At the PBEsol level, CuO (copper monoxide) (No. 131) shows a density of states within about 0.2 eV of the Fermi energy of 0.548 states/eV per atom and a mean carrier speed at the Fermi energy of 3.049 10⁵ m/s.
At the PBEsol level, LiFeBr2I2 (C2) (-0.75% biaxial strain in the (001) plane) shows a highest spin moment of any atom of 3.566 μ_B, an E(ε) − E(0) of 0.186 meV/atom and a mean biaxial stress (tension positive) of -0.121 GPa.
At the PBEsol level, Ni3Au (No. 194) (on the lattice of Ni3In) shows a transverse sound velocity v_t of the polycrystalline aggregate of 1.926 km/s and a θ_D^el of 278.8 K.
At the RPA@PBEsol level, Ti2InN (No. 166) (remark: doubtful: it includes the strain energy of another functional's geometry) shows a ΔE_f of -1.1 eV per atom.
At the GW (G0W0@PBEsol) level, YIn5AlN7 (No. 160) shows a calculated minimum direct band gap of 1.191 eV.
At the HSE12s+SOC level, C18H4Cl4As4S4 (No. 2) (-3% uniaxial strain along [001]) shows a calculated band gap of 1.4 eV.
According to MACE-MPA-0 (machine-learned potential), Sc3HfZn4 (No. 123) has a C44 of 70.51 GPa, a Poisson's ratio (Voigt–Reuss–Hill average) of 0.244, an isotropic aggregate V_P of 4.435 km/s, a transverse sound velocity v_t of the polycrystalline aggregate of 2.582 km/s and a θ_D^el of 323.1 K.
According to r²SCAN+rVV10, GeSnSSe (No. 25) has an effective mass of electrons of 0.20 m0.
At the rVV10 level, NiS2 (nickel disulphide) (No. 186) shows a mean atomic volume of 17 Å³/atom. In experiments on NiS2 (Pa-3), the volume is 15.24 Å³/atom (135 K, diffraction).
At the vdW-DF-C09 level, TaNbIr6 (No. 187) (+4.5% biaxial strain in the (0001) plane, other dimensions held) shows a density of states within about 0.2 eV of the Fermi energy of 0.455 states/eV per atom.
At the PBEsol level, Zr6GeSi (No. 187) shows a power reflection coefficient at 589 nm of 55.09 %, a refractive index at a wavelength of 589 nm of 3.280, an extinction coefficient κ (λ = 589 nm) of 3.301, a refractive index at a wavelength of 193 nm of 1.337 and an extinction coefficient κ (λ = 193 nm) of 2.785.
At the HSE06 level, MgMo5Se8 (F-43m) shows a calculated minimum direct band gap of 0.898 eV.
According to HSE06, CsKInBi (No. 160) (at 1 GPa) has an effective mass of electrons of 0.40 m0.
At the PBEsol level, Ba3ZnAs2O (P4/mmm) shows an effective mass of electrons of 0.40 m0.
At the PET-OMat-S (machine-learned potential) level, TiPtRu2 (No. 11) (remark: without LO-TO splitting) shows an ω_max(Γ) of 238 cm-1.
According to rVV10, C2Cl16Si6 (No. 2) (at 4.5 GPa) has a calculated minimum direct band gap of 4.161 eV.
According to PBEsol, MgTi3Ir4 (R-3m) has a density of states within about 0.2 eV of the Fermi energy of 1.170 states/eV per atom.
At the r²SCAN-L level, Pt3Au5 (No. 65) shows a mean atomic volume of 17 Å³/atom.
According to r2SCAN, FeSi (iron monosilicide) (No. 221) (+0.5% biaxial strain in the (111) plane) has a calculated band gap of 0.0 eV. Experimentally, unstrained FeSi (P213) has a band gap of 0.06 eV (electrical transport).
According to PBEsol, CsAuTe (No. 63) has an effective mass of electrons of 0.45 m0.
At the PBEsol level, YCoGa5 (No. 123) (+2.25% biaxial strain in the (001) plane) shows a density of states within about 0.2 eV of the Fermi energy of 0.290 states/eV per atom, an E(ε) − E(0) of 9.378 meV/atom and a mean biaxial stress (tension positive) of 4.086 GPa.
According to mBEEF, PtSiCSn (Pmm2) has a density of states within about 0.2 eV of the Fermi energy of 0.307 states/eV per atom.
At the rVV10 level, Fe2P2N3Br3 (No. 1) shows a ΔE_f of -0.1 eV per atom.
At the r2SCAN level, ZrTiIr6 (Fm-3m) (+1.6% uniaxial strain along [001]) shows a mean atomic volume of 15 Å³/atom.